Simulation summary

At the PBE level, ordered ZnZr₀.₅Ti₀.₅O₃ [C2/m] shows a hole mass (harmonic mean over directions) of 0.892 m_e, a shear modulus (Hill average) of 67.16 GPa, a Young's modulus (Hill average) of 172.0 GPa and a highest zone-centre vibration of the computed cell of 730.6 cm⁻¹. According to PBE+D3(BJ), BiSbSe₂Te [R3̄m] has a hole mass (harmonic mean over directions) of 0.136 m_e. According to PBE, a (100)-oriented ordered NbAs₀.₅P₀.₅ surface [Imm2] (slab thickness = 6.7 Å) has a density of states within about 0.2 eV of the Fermi level of 0.652 states/eV per atom. At the PBE level, a (112̄0)-oriented ordered Cd₀.₅Hg₀.₅S surface [R3m] (slab thickness = 8.4 Å) shows a surface energy of 0.25 J/m2. At the LDA level, the Sb_Si defect (site 2 of 2) in CoNiSi₂ [Pmn2₁] (doped with 6.25% antimony, biaxially strained by -1.5% in the ordered crystal's own (100) plane) shows a density of states within about 0.4 eV of the Fermi level of 0.322 states/eV per atom. At the PBEsol level, a (112̄0)-oriented w-BN surface [P6₃mc] (slab thickness = 6.4 Å) shows a calculated band gap of 3.56 eV. When bulk BN (hexagonal, P63/mmc) is measured, the band gap is 6.4 eV (approximate). At the PBEsol level, the N_O defect (site 1 of 3) in PbTiO₃ [Pmm2] (+0.75% biaxial strain in the (100) plane, 1/18 doping) shows a net spin moment of the cell of 0.938 μB. At the HSEsol level, rock-salt ZnO [Fm-3m] shows a calculated smallest direct gap of 3.866 eV. Experiment gives ZnO (adamantine, P63mc) a band gap of 3.3 eV (300 K). At the PBE level, ordered NaTa₀.₅Nb₀.₅O₃ [C2] shows a calculated widest gap near the Fermi level of 3.883 eV and a calculated gap between filled and empty levels of 3.883 eV. According to mBJ, the In_Pb defect in rocksalt PbTe (substitution level 1/16) (remark: doubtful) has a net spin moment of the cell of 0.500 μB and a largest spin moment on one atom of 0.117 μB. At the PBEsol level, Si₂CGe [P3m1] shows a density of states within about 0.4 eV of the Fermi level of 0.257 states/eV per atom. At the PET-MAD-S 1.6 (machine-learned potential) level, a (101̄0)-oriented C14 SrMg₂ surface (slab thickness = 11.1 Å) shows a surface energy of 0.58 J/m2. According to LDA, the Sb_Ti defect in tetragonal Zn₂TiO₄ (substitution level 1/4) (remark: doubtful: the moment doesn't fit the electron count, so bands are partly filled on this k-mesh) has a net spin moment of the cell of 0.874 μB and a largest spin moment on one atom of 0.389 μB. At the LDA level, a sheet of 3R-MoTe₂ (thickness of 4 layers) shows a calculated smallest direct gap of 0.839 eV. Experiment gives MoTe2 (P63/mmc) a smallest direct gap of 1.06 eV (roughly, as the A exciton's energy, at an unstated temperature, by spectroscopic ellipsometry, on exfoliated multilayer flakes). According to PBE, Y10Ge3Si3 [P-62m] has a density of states within about 0.4 eV of the Fermi level of 0.645 states/eV per atom. At the r2SCAN level, a (0001)-oriented hexagonal LaCl₃ surface (slab thickness = 4.4 Å) shows an electron affinity of 3.40 eV.